formula & space group & system & method & remark & result & lab value \\
\hline
LaSiZn & P$\bar{6}$m2, hexagonal & - & GGA-PBEsol & - & DOS within ~0.2 eV of E$_F$ 0.886 states/eV per atom; ⟨v$_F$⟩ 2.869 10⁵ m/s & - \\
Fe$_2$Mn & Cmcm, orthorhombic & -1.2% biaxial strain in the (100) plane & GGA-PBEsol & - & lowest zone-center optical phonon frequency (negative if imaginary) 175.5 1/cm & - \\
FeMnPt & Imm2, orthorhombic & on the lattice of MnFeNi & optB88-vdW & - & theoretical bandgap energy 0.00 eV & - \\
Ge$_2$La$_2$Se & R$\bar{3}$m, rhombohedral & - & LDA & without LO-TO splitting & maximum zone-center phonon frequency (no LO-TO splitting) 198 1/cm & - \\
ordered In$_{0.5}$Al$_{0.5}$Se & C2/c, monoclinic & - & PET-MAD-S 1.6 (machine-learned potential) & - & formation energy from the elements -0.81 eV atom⁻¹ & - \\
AlAuS$_2$ & P2/c, monoclinic & +1.5% uniaxial strain along [001] & DD-PBE0 & - & theoretical smallest valence-to-conduction band gap at the same k-point 2.257 eV & - \\
La$_3$S$_3$Sc$_2$Se$_3$Y & Cm, monoclinic & - & GGA-PBEsol & - & average volume per atom 22.5 Å³ per atom & - \\
MgCd2Hg2Se5 & I-4m2 & - & r2SCAN+rVV10+SOC & - & direction-averaged hole mass m$_h$ (harmonic mean) 0.153 m0 & - \\
CuRbS & P6$_3$/mmc, hexagonal & - & HSE & - & K$_0$ 41 GPa & - \\
O$_2$Ti & Pna2$_1$, orthorhombic & on the lattice of GeO2 & PET-MAD-S 1.6 (machine-learned potential) & - & lowest zone-center optical phonon frequency (negative if imaginary) 53.50 1/cm & - \\
ordered Sr$_{0.5}$Ca$_{0.5}$SnO$_3$ & Pmc2$_1$, orthorhombic & - & r²SCAN & - & D$_{calc}$ 5.963 g/cm³; average nearest-neighbor distance 2.130 Å; a 8.006 Å; unit cell dimension b 5.616 Å; lattice parameter c 5.712 Å; avg. NN distance at the Sn site (6 neighbors) 2.065 Å & - \\
FeNi4 & Immm & - & MEAM (force field) & - & average volume per atom 11.2 Å³ per atom & - \\
Al3PAs2 & I-4m2 & at 3 GPa & GGA-PBEsol & without LO-TO splitting & maximum zone-center phonon frequency (no LO-TO splitting) 439 1/cm & - \\
CuLa$_2$Pt & Amm2, orthorhombic & - & LDA & - & formation energy from the elements -0.62 eV atom⁻¹ & - \\
BCoMg & P4/nmm, tetragonal & - & SCAN & - & theoretical bandgap energy 0.00 eV & - \\
O$_2$Zr & R$\bar{3}$m, rhombohedral & - & HSE06+D3(BJ) & - & theoretical smallest valence-to-conduction band gap at the same k-point 5.794 eV & O2Zr (monoclinic, P21/c): smallest direct gap 5.3 eV (electron energy loss spectroscopy) \\